Calculated properties

crystal & space group & case & measured & theory & remark & formation energy from the elements [eV atom⁻¹] \\
\hline
magnetite (triiron tetraoxide) & - & - & formation enthalpy = -1118.4 kJ/mol & RPBE & doubtful: it includes the strain energy of another functional's geometry & -1.12 \\
TiFePdSi$_2$ & I$\bar{4}$m2 & - & - & DFT (r2SCAN) & doubtful: it includes the strain energy of another functional's geometry & -0.37 \\
Cd2Ta2O7 & Fd-3m & - & - & DFT (PBEsol) & - & -2.31 \\
GdGa$_3$O$_6$ & R3 & - & - & SevenNet-l3i5 (machine-learned potential) & - & -2.18 \\
CrNiSTe & P3m1 & - & - & DFT (PBEsol) & - & -0.22 \\
La$_2$YSc$_3$O$_9$ & P4/mmm & - & - & MACE-MPA-0 (machine-learned potential) & - & -3.40 \\
Hf$_6$AlSiC$_4$ & P$\bar{6}$m2 & - & - & DFT (PBE) & - & -0.88 \\
ScInGa$_2$O$_6$ & Cm & - & - & MACE-MPA-0 (machine-learned potential) & - & -2.27 \\
Li4AgI5 & I4/mmm & - & - & DFT (PBE) & - & -1.09 \\
ordered PbS$_{0.5}$Se$_{0.5}$ & P$\bar{4}$m2 & - & - & DFT (PBEsol) & doubtful: it includes the strain energy of another functional's geometry & -0.27 \\
RbVWO6 & Ima2 & - & - & PBE+U & - & -2.32 \\
Y$_5$GaN$_6$ & P$\bar{6}$m2 & - & - & AM05 & doubtful: it includes the strain energy of another functional's geometry & -1.52 \\
AlGaN2 & P-6m2 & - & - & DFT (LDA) & - & -0.76 \\
YInN$_2$ & Cmmm & - & - & DFT (PBEsol) & - & -0.87 \\
CaPb$_2$TeO$_6$ & Fm$\bar{3}$m & - & - & DFT (r2SCAN) & - & -1.76 \\
TaZrN$_2$ & P$\bar{6}$ & - & - & TPSS & doubtful: it includes the strain energy of another functional's geometry & -1.39 \\
GaB$_3$SbP$_3$ & R3m & - & - & PBE+D3 & doubtful: it includes the strain energy of another functional's geometry & -0.01 \\
Hf5B4N & R-3m & - & - & DFT (PBEsol) & - & -0.78 \\
CuAl2-type chromium diantimonide & - & FM ordering & - & DFT (PBEsol) & - & 0.11 \\
CuInW$_2$O$_8$ & C2/c & - & - & DFT (r2SCAN) & doubtful: it includes the strain energy of another functional's geometry & -1.99 \\
strontium monoxide & P4/nmm & - & SrO (Fm-3m): formation enthalpy = -589.1 kJ/mol (298 K) & RPBE & doubtful: it relaxed to a cell whose proportions differ from the given one's by over 8% & -2.30 \\
InScPBr & P4mm & - & - & DFT (LDA) & doubtful: it includes the strain energy of another functional's geometry & -0.85 \\
In$_3$PAsBi & Pm & - & - & MACE-MPA-0 (machine-learned potential) & - & -0.10 \\
NbReS$_4$ & - & atomically thin sheet & - & DFT (r2SCAN) & doubtful: it includes the strain energy of another functional's geometry & -0.98 \\
Cu2ZnSnS4 & I-42m & - & Cu2ZnSnS4 (I-4): formation enthalpy = -468 kJ/mol (at 298 K, by reaction calorimetry from simple sulphides) & DFT (r2SCAN) & - & -0.58 \\
Co3Pd & P-6m2 & - & - & vdW-DF2 & doubtful: it includes the strain energy of another functional's geometry & 0.20 \\
GaSbSTe$_2$ & R3m & - & - & DFT (PBEsol) & - & -0.05 \\
NaBiHf2O6 & P4mm & - & - & MACE-MPA-0 (machine-learned potential) & - & -2.81 \\
Sr2HfSnO6 & P4/mmm & - & - & RPBE & doubtful: it includes the strain energy of another functional's geometry & -2.64 \\
Ca$_5$CdO$_6$ & Cm & - & - & DFT (PBEsol) & - & -2.64 \\
ordered CdS$_{0.5}$Se$_{0.25}$Te$_{0.25}$ & Pm & - & - & DFT (LDA) & doubtful: it includes the strain energy of another functional's geometry & -0.41 \\
ordered In$_{0.5}$Ga$_{0.5}$Se & P$\bar{6}$m2 & - & - & PBEsol+D3(BJ)-ATM & - & -0.46 \\